First-principles data

Ti₄H₅ [P4̄2m] by revTPSS → electronic density of states near the Fermi level (within about 0.4 eV) 0.527 states/eV per atom
Al [Fm-3m] by PBEsol → volume 16 Å^3/atom; vs observed: volume 16.60 Å³/atom (diffraction)
(112̄0) Be₃ZnS₂Te₂ surface [R3m], slab thickness = 5.8 Å by HSE06 → calculated bandgap energy 2.4 eV
ordered Ta₀.₅Nb₀.₅N [P6̄m2], S_{N}, 1 out of 24 by r2SCAN → electronic density of states near the Fermi level (within about 0.4 eV) 0.160 states/eV per atom
Cd₃In [Pm3̄m] by r2SCAN → volume 23 Å^3/atom
TiMoSSe₃ [P3m1] by PBE+D3(BJ) → electronic density of states near the Fermi level (within about 0.4 eV) 0.263 states/eV per atom
(001) LiBeAs surface [P4/nmm], slab thickness = 12.1 Å by MACE-MPA-0+D3(BJ) (machine-learned potential) → specific surface energy 0.7 J/m²
(110) rutile tin dioxide surface, slab thickness = 13.5 Å by LDA → electron affinity χ 7.1 eV; vs observed: SnO2 (P42/mnm): electron affinity 4.8 eV
CoNiSi₄ [P4/mmm], neutral V_{Si}, 24 atoms/cell by r2SCAN → electronic density of states near the Fermi level (within about 0.4 eV) 0.287 states/eV per atom
shandite-type Ni₃Sn₂S₂, As_{Sn} (8-fold site), 25% As substitution by PBEsol → a-axis length 5.402 Å, cell length c 12.86 Å, average distance from the impurity site to the 8 nearest atoms 2.719 Å, relative change in mean atomic volume -2.051 %
LiCo3Fe3Si3Ge [R3m] by WC (remark: doubtful: it includes the strain energy of another functional's geometry) → mixing energy relative to LiCo₃Fe₃Ge₄ and LiCo₃Fe₃Si₄ in the R3m structure 1.22 meV per atom
manganese aluminate spinel [Fd3̄m], neutral V_{Al}, 56 atoms/cell by r2SCAN → mean outward relaxation of the nearest neighbours around the defect 0.282 Å, maximum host-atom displacement 0.289 Å
Al₃BN₄ [P4̄3m] by GW (G₀W₀@PBE) → calculated bandgap energy 4.6 eV
GeC₃Si₁₂ [R3] by PET-MAD-S 1.6 (machine-learned potential) → bulk modulus B0 115 GPa
InSe [R3m], sheet, 1 layer by r2SCAN+rVV10 → electron affinity χ 4.2 eV; vs observed: InSe (layered, R3m): electron affinity 4.45 eV (few layers)
InGa3As2Sb2 [Fmm2] by PET-MAD-S 1.6 (machine-learned potential) → formation energy from the elements -0.3 eV per atom